DFT results

At the DFT-r2SCAN level, Sr3CoO5 (P-3) shows a magnetic moment per atom of 0.00 μB/atom.
At the r2SCAN+rVV10 level, the potassium zinc phosphide KZn4P3 (P4/mmm, No. 123) shows a magnetic moment per atom of 0.00 μB/atom.
In the lab, BiMnO3 (C2/c) shows a saturation moment per atom of 0.72 μB (monoclinic distorted perovskite, ceramic, 5 K, magnetometry). According to r2SCAN+U, monoclinic perovskite bismuth manganite (C2/c, No. 15) has a magnetic moment per atom of 0.80 μB/atom.
At the r2SCAN+U level, the praseodymium nickel oxide Pr2NiO4 (P42/ncm, No. 138) (remark: 4f moments left out) shows a magnetic moment per atom of 0.00 μB/atom.
At the DFT-PBE level, the cesium gold chloride CsAuCl2 (R-3m, No. 166) shows a magnetic moment per atom of 0.00 μB/atom.
According to HSEsol, K3Se2Cl (P-62m, No. 189) has a magnetic moment per atom of 0.00 μB/atom.
At the DFT-r2SCAN level, Ca3ReC3 (P63/m) shows a magnetic moment per atom of 0.14 μB/atom.
At the r2SCAN+U level, the sodium manganese chloride Na2MnCl6 (R3, No. 146) shows a magnetic moment per atom of 0.33 μB/atom.
As measured, MnSe2 (P-3m1) has a saturation moment per atom of 1.3 μB (monolayer, film, approximate, MBE-grown on GaSe-seeded GaAs). At the DFT-r2SCAN level, pyrite-type manganese diselenide shows a magnetic moment per atom of 0.00 μB/atom.
At the r2SCAN+U level, the lanthanum cobalt ruthenium oxide La2CoRuO6 (R-3, No. 148) (remark: the magnetic order is undecided) shows a magnetic moment per atom of 0.00 μB/atom.
At the DFT-PBE level, the Nd-Tl compound Nd3Tl4 (R-3, No. 148) (remark: 4f moments left out) shows a magnetic moment per atom of 0.00 μB/atom.
According to r2SCAN+rVV10, ordered CrAs0.5P1.5 (Pm, No. 6) has a magnetic moment per atom of 0.00 μB/atom.